Simulation summary

## Rb3Ca2F7 (I4/mmm, tetragonal)
DD-RSH-CAM with spin-orbit coupling results
calculated excess of the least direct gap over the band gap by DD-RSH-CAM: 0.05 eV

## SrZrAsN (P4/nmm)
r2SCAN results
energy of formation: -1.5 eV/atom

## CaMgPCl (P63mc, hexagonal)
HSE06 results
net moment: 0.0 μB/atom

## ZnGa6ON6 (P63)
r2SCAN results
energy of formation: -0.8 eV/atom

## TlO(OH) (Cmc21, orthorhombic), scheme: MBD-FI, parts: layers
HSE06+MBD-FI (on r2SCAN+rVV10's structures) results
exfoliation energy in HSE06+MBD-FI: 46.3 meV/Å²

## NaZr2N3 (Immm, orthorhombic)
PBEsol results
volume: 12 Å³/atom

## In9Ga4BiP12 (R3, rhombohedral)
r2SCAN results
volume: 25 Å³/atom

## RbBa2La18Cu32Au6 (R-3m, rhombohedral)
r2SCAN results
states at Fermi level: 0.65 per eV per atom

## NdIrIn (P-62m)
r2SCAN results
bulk modulus: 111 GPa

## Ca2C3 (C2/m), (001) surface
r2SCAN+rVV10 results
surface energy: 1.0 J/m2

## CaGe2 (calcium digermanide) (P-3m1, trigonal)
r2SCAN results
energy of formation: -0.5 eV/atom

## RbScZr2O2N2 (R3m, rhombohedral)
r2SCAN results
net moment: 0.0 μB/atom

## Ca7Mn16BeAs16 (Cm), (110) surface
r2SCAN results
surface energy: 1.0 J/m2

## CoGa5O9 (P-1)
r2SCAN results
density: 5.96 g/cm³
energy above competing phases: 23 meV/atom
cohesive energy: 4.90 eV/atom

## MgCdTe2 (I-42d)
r2SCAN+rVV10 results
density: 4.79 g/cm³
energy above competing phases: 3 meV/atom
cohesive energy: 2.81 eV/atom

## ullmannite-type BiIrSe, (210)-oriented surface
r2SCAN results
ionization energy: 4.7 eV

## K3Ba2La3Pt4Zn4C12 (P-3m1, trigonal)
r2SCAN+rVV10 results
density: 5.79 g/cm³
energy above competing phases: 24 meV/atom
cohesive energy: 5.56 eV/atom
states at Fermi level: 0.40 per eV per atom

## CoNi2 (Immm, orthorhombic), (001)-oriented surface
r2SCAN results
surface energy: 2.6 J/m2

## KNd2CuS4 (Cmcm), gap: HSE06, wavelength: 589, thickness: 500
an independent-particle absorption spectrum (r2SCAN, shifted to HSE06's gap) results
remark: 4f levels left out
calculated height of the onset of absorption above the band gap: 0.54 eV
refractive index at 589 nm: 2.56
birefringence at 589 nm: 0.189

## In3Te2 (R-3m, rhombohedral)
r2SCAN+rVV10 results
energy of formation: -0.3 eV/atom

## MgSc8(SH)6Se2S8 (C2), (001) surface
r2SCAN results
surface energy: 0.4 J/m2

## BiAuO2 (Pnma, orthorhombic)
HSE06 with spin-orbit coupling results
calculated band gap: 1.6 eV

## BeAl2SiN4 (C2221, orthorhombic)
HSE06 results
calculated least direct gap: 5.85 eV

## Ti5C4N (I4/m, tetragonal), slab: large
r2SCAN results
adsorption energy of H by r2SCAN: -0.28 eV

## CuNiP2O7 (C2, monoclinic)
r2SCAN+U results
bulk modulus: 135 GPa

## Pd12P11S13 (P1, triclinic)
r2SCAN results
shear modulus: 26 GPa
Young's modulus: 68 GPa

## holmium titanate pyrochlore
r2SCAN+U results
bulk modulus: 209 GPa
experiment: bulk modulus 213 GPa (high-pressure X-ray diffraction)

## Th3Pt3Sb4 (I-43d, cubic)
r2SCAN results
shear modulus: 60 GPa
Young's modulus: 155 GPa

## AcZr2N3 (P-3m1)
r2SCAN results
density: 8.72 g/cm³
energy above competing phases: 56 meV/atom
cohesive energy: 6.56 eV/atom
states at Fermi level: 0.26 per eV per atom

## ZrO2 (zirconia) (Pbca, orthorhombic)
r2SCAN results
mean surface energy of the equilibrium shape: 1.37 J/m²
share of the equilibrium shape on its main form of face: 32 %
flatness of the equilibrium shape: 1
elongation of the equilibrium shape: 1.04
sphericity of the equilibrium shape: 0.94
formation energy of a 5 nm particle: -3.608 eV per atom
experiment: ZrO2 (monoclinic, P21/c): mean surface energy 3.4 J/m² (surface enthalpy, anhydrous surface, averaged over facets, calorimetry on nanoparticles)

## Pt2Ga3 (P-3m1, trigonal)
r2SCAN+rVV10 results
bulk modulus: 159 GPa

## Cu2BeSiTe4 (I-4, tetragonal), (110)-oriented surface
r2SCAN results
remark: may be polar
surface energy: 0.5 J/m2